Computed values

- Ti-Cu-Ni compound TiCu₂Ni₂ (space group I4/mmm): DFT (r2SCAN) atomic volume 12 Å3/atom
- SrPbFeNbO₆ (space group F4̄3m): OFR2 (remark: not the ground state) atomic volume 13 Å3/atom
- indium gallium aluminum nitride InGaAl₂N₄ (space group P4̄2m): DFT (r2SCAN) atomic volume 12 Å3/atom
- HfSiP2 (space group Pm): BEEF-vdW atomic volume 17 Å3/atom
- Na₃TeF (space group Pm3̄m), -0.8% (001) biaxial strain: mBEEF atomic volume 20 Å3/atom
- B₄PNSb₂ (space group R3m): DFT (LDA) atomic volume 13 Å3/atom
- SnGe₃S₂Se₂ (space group R3m), pressure: 3 GPa: hybrid DFT (HSE06) atomic volume 22 Å3/atom
- silver thallium telluride AgTlTe (space group Pnma): hybrid DFT (HSE06) atomic volume 29 Å3/atom [experiment: volume = 27.44 Å³/atom (diffraction)]
- Cs₃SeO₄H (space group P4̄3m): PBEsol+D3 atomic volume 24 Å3/atom
- tin germanide SnGe (space group R3̄m), -2% (0001) biaxial strain: DFT (r2SCAN) atomic volume 28 Å3/atom
- mercuric molybdate (space group C2/c), +1.6% strain applied along the [100] axis: DFT-PBEsol atomic volume 14 Å3/atom [experiment: unstrained HgMoO4 (C2/c): volume = 13.58 Å³/atom (diffraction)]
- CsRbLi4Sb2 (space group Pmm2): SevenNet-l3i5+D3(BJ) (machine-learned potential) (remark: doubtful: it relaxed to a cell whose proportions differ from the given one's by over 8%) atomic volume 29 Å3/atom